Computed values

In experiments on Tl (P63/mmc), the band gap is 0 eV (a metal, no gap). Within r²SCAN, hexagonal Tl (No. 194) is found to have a calculated band-gap energy of 0.00 eV.
rhombohedral Ag₄AsBr (No. 166) was studied in PBEsol, where its calculated band-gap energy equals 0.00 eV.
Experimentally, MoSSe (P3m1) has an optical gap of 1.68 eV (film, 1 layer, photoluminescence). Within GW (G0W0@PBE), hexagonal MoSSe (No. 187) (+1% uniaxial strain along [0001]) is found to have a calculated band-gap energy of 1.14 eV.
Within r2SCAN+D3(BJ), orthorhombic PtZrSi (No. 62) (+3% biaxial strain in the (001) plane) is found to have a calculated band-gap energy of 0.00 eV.
tetragonal GaScB₂N₄ (No. 111) (+0.8% uniaxial strain along [110]) was studied in PBE, where its calculated band-gap energy equals 2.29 eV.
In the lab, NaNbO3 (Pbcm) shows a band gap of 3.26 eV. NaNbO3 (R3m) was studied in PBEsol, where its calculated band-gap energy equals 2.39 eV.
Within GW (G0W0@PBE), trigonal ordered MoSe₀.₅Te₁.₅ (No. 156) is found to have a calculated band-gap energy of 0.93 eV.
Within HSE06@PBE, orthorhombic GeTeO₄ (No. 65) (on the lattice of SnTeO4) is found to have a calculated band-gap energy of 0.98 eV.
Rb2Au2I3Cl3 (Fmm2) was studied in HSE06@PBE, where its calculated band-gap energy equals 0.93 eV.
Experiment gives OsSb2 (Pnnm) a band gap of 0.2 eV. Within PBE0, orthorhombic OsSb₂ (No. 58) is found to have a calculated band-gap energy of 1.60 eV.
Within PBE0@PBE, orthorhombic ordered Sn₀.₂Si₀.₃Ge₀.₅ (No. 44) (+1.5% uniaxial strain along [010]) is found to have a calculated band-gap energy of 1.26 eV.
Experimentally, RbI (Fm-3m) has a band gap of 6.1 eV (rocksalt). Within PBE+D3(BJ), NaCl-type RbI is found to have a calculated band-gap energy of 3.92 eV.